DFT results

1. Cu2O(SO4) [C2/m]: vdW-DF-cx (remark: in its own antiferromagnetic order) magnetic moment per atom 0.00 μB per atom; vs measured: CuS0.5O2.5 (alloy, C2/m): saturation moment per atom 0.0575 μB (along b, 1.5 K, neutron diffraction)
2. YbP [Fm-3m]: PBE0 magnetic moment per atom 0.33 μB per atom
3. hexagonal Al₃CeNi₂ [#191]: BLYP (remark: in its own antiferromagnetic order) magnetic moment per atom 0.00 μB per atom
4. Ti3GeC2 [P63/mmc]: LAK magnetic moment per atom 0.00 μB per atom
5. tetragonal europium diselenide [#140]: BLYP magnetic moment per atom 2.32 μB per atom; vs measured: saturation moment per atom 2.333 μB (tetragonal, single crystal, in a saturating field, 2 K, isothermal magnetisation)
6. gamma-titanium aluminide: GGA-PBEsol magnetic moment per atom 0.00 μB per atom
7. orthorhombic Ba₂GdInSe₅ [#36]: LDA (remark: in its own antiferromagnetic order) magnetic moment per atom 0.00 μB per atom
8. CaCu5-type lanthanum pentanickel: revPBE+D3 magnetic moment per atom 0.23 μB per atom
9. Mn₂Ti Laves phase: GGA-PBEsol magnetic moment per atom 0.00 μB per atom
10. CoTiO3 [R-3]: r2SCAN+D3 (remark: in its own antiferromagnetic order) magnetic moment per atom 0.00 μB per atom
11. CoNb2O6 [Pbcn]: r2SCAN+U magnetic moment per atom 0.33 μB per atom
12. tetragonal CeIn₅Rh [#123]: GGA-PBE magnetic moment per atom 0.12 μB per atom